PBE run on Ba3TiO5 in I4/mcm, +0.5% biaxial strain in the (110) plane finished: atomic volume = 18.4 Å³/atom
PBEsol run on marcasite-type CuSe2, +0.8% biaxial strain in the (001) plane finished: atomic volume = 19.0 Å³/atom; vs expt.: unstrained CuSe2 (Pnnm): volume = 20.40 Å³/atom (diffraction)
r2SCAN run on Hf3CN2 in C2/m, C2/m order with 44% unlike pairs finished: atomic volume = 11.8 Å³/atom
PBEsol run on In2Ga3AlP6 in Cm, -0.8% biaxial strain in the (100) plane finished: atomic volume = 21.6 Å³/atom
r2SCAN run on Hf3Nb2N5 in R-3m, +0.5% uniaxial strain along [1-100] finished: atomic volume = 11.2 Å³/atom
PET-MAD-S 1.6 (machine-learned potential) run on HfZr3C4 in P4/mmm, +1% biaxial strain in the (001) plane finished: atomic volume = 13.2 Å³/atom
MACE-MPA-0 (machine-learned potential) run on TiNb in I41/amd finished: atomic volume = 17.6 Å³/atom
LDA run on theta-Al2O3, +0.8% uniaxial strain along [010] finished: atomic volume = 9.3 Å³/atom; vs expt.: unstrained Al2O3 (C2/m): volume = 9.37 Å³/atom (diffraction)